Computed values

According to rev-vdW-DF2, Cd2Si2As3Br3 in Cm has a calculated electronic band gap of 0.00 eV.
At the PBE level, InTiO3 in Pm-3m (on the lattice of LaTiO3) shows a DOS near E_F (about ±0.2 eV) of 0.286 states/eV per atom.
According to r²SCAN, ordered HgS0.6Te0.4 in I4/mmm has a DOS near E_F (about ±0.2 eV) of 0.373 states/eV per atom.
According to PET-MAD-S 1.6 (machine-learned potential), In2Al2As3Bi in Pm has a Voigt–Reuss–Hill shear modulus of 27.44 GPa, an E_VRH of 70.51 GPa, a Poisson's ratio ν_H in the Hill approximation of 0.285, a longitudinal sound velocity v_l (polycrystalline) of 4.123 km/s, a polycrystalline shear wave velocity of 2.262 km/s and a Debye characteristic temperature from elastic data of 248.0 K.
According to PBE+rVV10L, the chromium gallium boride Cr3GaB4 in Pmmm (+3.6% (001) biaxial strain, out-of-plane dimension fixed) has a DOS near E_F (about ±0.2 eV) of 0.623 states/eV per atom, an E(ε) − E(0) of 39.65 meV per atom and an average in-plane stress (tensile positive) of 18.72 GPa.
At the PET-MAD-S 1.6 (machine-learned potential) level, intermetallic PdMg in R-3m shows a Debye characteristic temperature from elastic data of 249.4 K.
At the PBEsol level, Ge9Si2C5 in Pm (at 4 GPa) shows a calculated electronic band gap of 0.00 eV.
According to PBEsol, wurtzite boron phosphide in P6_3mc has a cell volume per atom of 11.6 A^3/atom. In experiments on BP (F-43m), the volume is 11.68 Å³/atom (diffraction).